DFT results

formula & space group & system & method & remark & result & expt. \\
\hline
In2B3N3As2 & R3m & at a pressure of 1.5 GPa & r²SCAN+rVV10 & doubtful & D(E) averaged from about 0.2 eV below to about 0.2 eV above E_F 0.142 states/eV per atom & - \\
ordered W0.5Mo0.5N & P3m1 & +2.25% strain along the [0001] axis, no transverse cell relaxation & PBE & - & D(E) averaged from about 0.2 eV below to about 0.2 eV above E_F 0.709 states/eV per atom; E_strained − E_unstrained 11.06 meV/atom; axial stress under uniaxial loading (tensile positive) 13.38 GPa & - \\
cobalt vanadium telluride CoVTe4 & Cmmm & - & LDA & - & D(E) averaged from about 0.2 eV below to about 0.2 eV above E_F 0.999 states/eV per atom & - \\
TaNb2Ru3 & P4/mmm & - & PW91 & - & D(E) averaged from about 0.2 eV below to about 0.2 eV above E_F 1.031 states/eV per atom & - \\
TaNbW2 & P2/m & - & PBE & - & D(E) averaged from about 0.2 eV below to about 0.2 eV above E_F 0.682 states/eV per atom & - \\
AuInSn3 intermetallic & Cc & -1.5% [001] uniaxial strain & PBE & - & D(E) averaged from about 0.2 eV below to about 0.2 eV above E_F 0.415 states/eV per atom; E_strained − E_unstrained 0.961 meV/atom; axial stress under uniaxial loading (tensile positive) -0.641 GPa & - \\
tungsten niobium silicide WNb3Si4 & Pm & - & r²SCAN & - & D(E) averaged from about 0.2 eV below to about 0.2 eV above E_F 0.536 states/eV per atom & - \\
Au2PbPSb & Amm2 & +3.6% [010] uniaxial strain & PBEsol & - & D(E) averaged from about 0.2 eV below to about 0.2 eV above E_F 0.364 states/eV per atom; E_strained − E_unstrained 6.552 meV/atom; axial stress under uniaxial loading (tensile positive) 2.181 GPa & - \\
molybdenum niobium nitride MoNb2N3 & P-3m1 & - & PBEsol & - & D(E) averaged from about 0.2 eV below to about 0.2 eV above E_F 0.556 states/eV per atom & - \\
tantalum tungsten sulfide TaWS4 & P-6m2 & biaxial ε_∥ = +1%, (0001) plane & PBE+D3(BJ) & - & D(E) averaged from about 0.2 eV below to about 0.2 eV above E_F 0.391 states/eV per atom; E_strained − E_unstrained 2.921 meV/atom; half-trace of the in-plane stress tensor (compression negative) 2.732 GPa & - \\
Pb & Fm-3m & - & PBE & doubtful & D(E) averaged from about 0.2 eV below to about 0.2 eV above E_F 0.525 states/eV per atom & - \\
hcp Cu & - & biaxial ε_∥ = +0.8%, (0001) plane & r²SCAN+rVV10 & - & D(E) averaged from about 0.2 eV below to about 0.2 eV above E_F 0.304 states/eV per atom; Fermi-surface average of v_F 10.48 10⁵ m/s; E_strained − E_unstrained 1.079 meV/atom; half-trace of the in-plane stress tensor (compression negative) 2.580 GPa & - \\
fcc Sc & - & - & PBEsol & - & D(E) averaged from about 0.2 eV below to about 0.2 eV above E_F 1.840 states/eV per atom; Fermi-surface average of v_F 2.701 10⁵ m/s; E − E_hcp 44.80 meV/atom & - \\
TaW6Mo intermetallic & P2/m & biaxial ε_∥ = -1%, (001) plane & PBE & - & D(E) averaged from about 0.2 eV below to about 0.2 eV above E_F 0.420 states/eV per atom; E_strained − E_unstrained 4.847 meV/atom; half-trace of the in-plane stress tensor (compression negative) -4.966 GPa & - \\
RuCo3GeSi3 & R3 & - & PBEsol & - & D(E) averaged from about 0.2 eV below to about 0.2 eV above E_F 0.619 states/eV per atom; DOS spin polarization near E_F -39.12 %; highest spin magnetic moment among all atomic sites 0.279 Bohr magnetons & - \\
tantalum gallium phosphide TaGaP & P-62m & +1% [0001] uniaxial strain & r²SCAN & - & D(E) averaged from about 0.2 eV below to about 0.2 eV above E_F 0.440 states/eV per atom & - \\
PbSi3C2Ge2 & P3m1 & at a pressure of 6 GPa & rev-vdW-DF2 & - & D(E) averaged from about 0.2 eV below to about 0.2 eV above E_F 0.182 states/eV per atom & - \\
Co4GePt & P-6m2 & cell parameters taken from Co4GeSi & r²SCAN & - & D(E) averaged from about 0.2 eV below to about 0.2 eV above E_F 0.799 states/eV per atom; DOS spin polarization near E_F -56.42 %; highest spin magnetic moment among all atomic sites 1.865 Bohr magnetons & - \\
CrSbS3 & - & freestanding sheet, +1.2% in-plane biaxial strain & WC & - & D(E) averaged from about 0.2 eV below to about 0.2 eV above E_F 0.491 states/eV per atom; DOS spin polarization near E_F 98.54 %; highest spin magnetic moment among all atomic sites 3.160 Bohr magnetons; E_strained − E_unstrained 1.747 meV/atom; average in-plane stress (tensile positive) 0.752 N/m & - \\
InNaO & P4/mmm & - & PBEsol & - & D(E) averaged from about 0.2 eV below to about 0.2 eV above E_F 0.222 states/eV per atom & - \\
TiNb4C2N3 & R-3m & at a pressure of 5 GPa & PBEsol & doubtful & D(E) averaged from about 0.2 eV below to about 0.2 eV above E_F 0.373 states/eV per atom & - \\
tin telluride SnTe & Pnma & - & vdW-DF-cx & - & D(E) averaged from about 0.2 eV below to about 0.2 eV above E_F 0.031 states/eV per atom & - \\
titanium molybdenum chromium boride TiMo2CrB4 & Amm2 & - & r²SCAN & - & D(E) averaged from about 0.2 eV below to about 0.2 eV above E_F 0.410 states/eV per atom; DOS spin polarization near E_F 45.74 %; highest spin magnetic moment among all atomic sites 2.001 Bohr magnetons & - \\
B20 PtAl & P213 & - & LAK & doubtful & D(E) averaged from about 0.2 eV below to about 0.2 eV above E_F 0.158 states/eV per atom & - \\
titanium silicide TiSi & Cmmm & biaxial ε_∥ = -1.5%, (001) plane & PBE & - & D(E) averaged from about 0.2 eV below to about 0.2 eV above E_F 0.544 states/eV per atom; E_strained − E_unstrained 3.739 meV/atom; half-trace of the in-plane stress tensor (compression negative) -3.080 GPa & - \\
manganese phosphide Mn2P & P-62m & ferromagnetic & r²SCAN & - & D(E) averaged from about 0.2 eV below to about 0.2 eV above E_F 0.630 states/eV per atom; DOS spin polarization near E_F -78.53 %; highest spin magnetic moment among all atomic sites 3.124 Bohr magnetons & Mn2P (P-62m): ordered moment = 0.84 μB (for Mn, the largest, on two thirds of the pyramidal Mn, by neutron diffraction, on a polycrystal) \\
MnAu2 intermetallic & I4/mmm & - & rSCAN & - & D(E) averaged from about 0.2 eV below to about 0.2 eV above E_F 0.317 states/eV per atom; Fermi-surface average of v_F 8.673 10⁵ m/s; DOS spin polarization near E_F -13.44 %; highest spin magnetic moment among all atomic sites 4.110 Bohr magnetons & ordered moment = 3 μB (CaC2 type, for Mn) \\
FeIrPt2 & Fm-3m & - & LDA & - & D(E) averaged from about 0.2 eV below to about 0.2 eV above E_F 1.260 states/eV per atom; Fermi-surface average of v_F 2.879 10⁵ m/s; DOS spin polarization near E_F -9.22 %; highest spin magnetic moment among all atomic sites 2.848 Bohr magnetons & - \\
AlMoCo6 & P4/mmm & - & PBEsol & - & D(E) averaged from about 0.2 eV below to about 0.2 eV above E_F 1.146 states/eV per atom; DOS spin polarization near E_F -17.75 %; highest spin magnetic moment among all atomic sites 0.321 Bohr magnetons & - \\
tungsten phosphide WP2 & I4/mmm & - & PBE+D3(BJ) & - & D(E) averaged from about 0.2 eV below to about 0.2 eV above E_F 0.531 states/eV per atom; Fermi-surface average of v_F 6.955 10⁵ m/s & - \\
VS2 & - & sheet, on the lattice of SnS2 & PBEsol & - & D(E) averaged from about 0.2 eV below to about 0.2 eV above E_F 1.145 states/eV per atom; DOS spin polarization near E_F 97.15 %; highest spin magnetic moment among all atomic sites 1.203 Bohr magnetons & - \\
InLiO & P4/mmm & +1.5% biaxial strain in the (001) plane, other dimensions held & PBE & - & D(E) averaged from about 0.2 eV below to about 0.2 eV above E_F 0.165 states/eV per atom; E_strained − E_unstrained 2.653 meV/atom; half-trace of the in-plane stress tensor (compression negative) 1.942 GPa & - \\